Task: estimate the DFT (r2SCAN) result for SnPd2Y (Fm-3m, #225).
Answer: lowest zone-center optical phonon frequency (negative if imaginary) 60.16 cm-1

Experimentally, HgSe (F-43m) has a formation enthalpy of -10.4 kcal/mol (298 K).
Q: What does HSE06+D3(BJ) give for HgSe (Pnma, #62)?
A: The heat of formation is -0.24 eV per atom.

Q: What does SevenNet-0 (machine-learned potential) give for TiNbAu (P4/nmm)?
A: The heat of formation is -0.31 eV per atom.

Task: estimate the DFT (PBEsol) result for MoTi2Cd (P4/mmm, #123).
Answer: density of states N(E) averaged over approximately E_F ± 0.2 eV 0.918 states/eV per atom, average Fermi velocity 3.052 10⁵ m/s, polycrystalline shear modulus in the Voigt-Reuss-Hill approximation 41.31 GPa, VRH Young's modulus 112.1 GPa, c11 223.3 GPa and c12 110.8 GPa

Task: estimate the r²SCAN+SOC result for Al3CuRhPt (I4/mmm, #139).
Answer: atomic volume 13.5 Å³/atom

Q: What does DFT (PBEsol) give for Na2LaBiTeS3 (Pm) (-0.5% uniaxial strain along [001])?
A: The atomic volume is 26.2 Å³/atom.

Task: estimate the DFT (PBEsol) result for CSi11 (P-4m2, #115).
Answer: lowest zone-center optical phonon frequency (negative if imaginary) 90.56 cm-1, mean κ_lat (T = 300 K) 30.31 W/(m K), lattice thermal conductivity κ_⊥ (normal to c) at 300 K 32.26 W/(m K), κ_L along the c axis at 300 K 26.40 W/(m K) and isotopically pure lattice thermal conductivity κ_pure at 300 K, averaged over x, y and z 31.02 W/(m K)

In the lab, unstrained In2Ba3O6 (I4/mmm) shows a volume of 17.29 Å³/atom (diffraction).
Q: What does MACE-MPA-0 (machine-learned potential) give for In2Ba3O6 (I4/mmm, #139) (+1% uniaxial strain along [110])?
A: The atomic volume is 18.2 Å³/atom.

Q: What does TM give for MgYCu2 (Fm-3m)?
A: The heat of formation is -0.12 eV per atom.

Q: What does hybrid DFT (HSE06) give for Nb2Ba2O7 (C2/m, #12) (at 12 GPa)?
A: The calculated direct gap E_g,dir is 4.494 eV.

When unstrained ZnSnAs2 (chalcopyrite, I-42d) is measured, the band gap is 0.73 eV (300 K).
Task: estimate the GW (G₀W₀@HSE06) result for chalcopyrite ZnSnAs2 (I-42d) (-2.4% uniaxial strain along [001]).
Answer: calculated direct gap E_g,dir 0.718 eV

Q: What does r²SCAN+rVV10 give for WHf2S3Se3 (P3m1, #156)?
A: The lowest zone-center optical phonon frequency (negative if imaginary) is 20.12 cm-1.

Task: estimate the HSEsol result for ordered SnPtS3.5Te0.5 (Cm, #8).
Answer: calculated band gap 1.09 eV

Q: What does mBEEF give for Ga3AlN4 (Pmm2) (remark: doubtful: it includes the strain energy of another functional's geometry)?
A: The heat of formation is -0.86 eV per atom.

Task: estimate the MACE-MPA-0 (machine-learned potential) result for Mg3BN3 (P4/mmm, #123) (remark: without LO-TO splitting).
Answer: highest optical phonon frequency at Γ 1762 cm-1

Q: What does hybrid DFT (HSE06) give for MgZr3N (Pmmm) (-1.2% biaxial strain in the (100) plane)?
A: The atomic volume is 18.7 Å³/atom.

Task: estimate the hybrid DFT (HSE06) result for WMgS4 (P2/c, #13).
Answer: calculated direct gap E_g,dir 0.465 eV

Q: What does AM05 give for Ti2Ru3IrAl2 (I-4m2)?
A: The calculated band gap is 0.00 eV.

Task: estimate the hybrid DFT (HSE06) result for YKSTe (R3m, #160).
Answer: lowest zone-center optical phonon frequency (negative if imaginary) 94.31 cm-1

Q: What does PET-OMat-S+D3(BJ) (machine-learned potential) give for Cs2SeCl4Br2 (I4/mmm, #139)?
A: The bulk modulus B_0 is 12 GPa.

Q: What does DFT (r2SCAN) give for ordered Ta0.5Nb0.5Mo5 (C2/m, #12)?
A: The heat of formation is -0.08 eV per atom.

Task: estimate the DFT (r2SCAN) result for Mg3Zn2S5 (C2/m).
Answer: atomic volume 17.1 Å³/atom

Task: estimate the DFT (r2SCAN) result for MgZn5Se2Te4 (P3m1).
Answer: lowest zone-center optical phonon frequency (negative if imaginary) 25.20 cm-1, mean κ_lat (T = 300 K) 9.209 W/(m K), lattice thermal conductivity κ_⊥ (normal to c) at 300 K 10.39 W/(m K) and isotopically pure lattice thermal conductivity κ_pure at 300 K, averaged over x, y and z 9.586 W/(m K)

Task: estimate the DFT (r2SCAN) result for alpha-Sn (-3% uniaxial strain along [110], other dimensions held).
Answer: density of states N(E) averaged over approximately E_F ± 0.2 eV 0.031 states/eV per atom, elastic strain energy 8.429 meV per atom and uniaxial tensile stress (negative in compression) -2.572 GPa

Task: estimate the WC result for GaIn2TeSe2 (P3m1, #156).
Answer: calculated band gap 0.17 eV

Q: What does hybrid DFT (HSE06) give for MgSrBa2S4 (P2/m, #10)?
A: The calculated direct gap E_g,dir is 3.120 eV and the reciprocal of the direction-averaged inverse hole effective mass is 0.573 m_e.

Q: What does MACE-MPA-0 (machine-learned potential) give for TiW5Si4 (P4/mmm)?
A: The heat of formation is -0.01 eV per atom.

Task: estimate the HSE12s result for Pt2TiMgSr (I-4m2, #119).
Answer: calculated band gap 0.00 eV

Task: estimate the hybrid DFT (HSE06) result for Sn2O3 (R-3).
Answer: calculated direct gap E_g,dir 3.474 eV

Task: estimate the DFT (r2SCAN) result for WH (P63/mmc, #194) (-3% biaxial strain in the (0001) plane) (remark: without LO-TO splitting).
Answer: highest optical phonon frequency at Γ 1103 cm-1

In the lab, unstrained AlSb (F-43m) shows a volume of 28.86 Å³/atom (diffraction).
Task: estimate the DFT (r2SCAN) result for AlSb (F-43m, #216) (-2.4% biaxial strain in the (001) plane).
Answer: atomic volume 28.8 Å³/atom

Q: What does DFT (PBEsol) give for ordered In0.6Ga0.4Sb (R3m, #160)?
A: The lowest zone-center optical phonon frequency (negative if imaginary) is 26.03 cm-1, the mean κ_lat (T = 300 K) is 9.134 W/(m K), the lattice thermal conductivity κ_⊥ (normal to c) at 300 K is 9.665 W/(m K) and the isotopically pure lattice thermal conductivity κ_pure at 300 K, averaged over x, y and z is 9.205 W/(m K).